Sc2Sb (P4/nmm): calculated and measured properties

### Lattice constant c
| source | value | notes |
|---|---|---|
| experiment | 7.814 Å | 293 K, diffraction |
| experiment | 7.79 Å | Cu2Sb type |
| r²SCAN | 7.81 Å | calculated |

### Volume
| source | value | notes |
|---|---|---|
| experiment | 23.09 Å³/atom | 293 K, diffraction |
| r2SCAN+rVV10 | 23 Å³/atom | calculated |
| OFR2 | 22.75 Å³/atom | calculated |
| HSE06 | 23.03 Å³/atom | calculated |
| r2SCAN+D3(BJ)+SOC | 22.68 Å³/atom | calculated |
| PET-OMAD-S (machine-learned potential) | 22.37 Å³/atom | calculated |
| PET-OMat-S (machine-learned potential) | 23.42 Å³/atom | calculated |
| optB86b-vdW | 22.81 Å³/atom | calculated |
| PET-MAD-S 1.6 (machine-learned potential) | 23.3 Å³/atom | calculated |
| PBEsol | 22.4 Å³/atom | calculated |
| r²SCAN | 23.24 Å³/atom | calculated |
| HSEsol | 22.4 Å³/atom | calculated |
| PBE | 23.37 Å³/atom | calculated |
| BEEF-vdW | 23.37 Å³/atom | calculated |

### Lattice constant a
| source | value | notes |
|---|---|---|
| experiment | 4.211 Å | 293 K, diffraction |
| experiment | 4.205 Å | Cu2Sb type |
| r²SCAN | 4.219 Å | calculated |